DFT results

a calculation of Ce³⁺'s light (PBEsol ΔSCF and a learned potential's force constants) gives Ca2P2Se6 (space group #14) a width of each of the two Ce³⁺ emission bands at room temperature of 263 meV.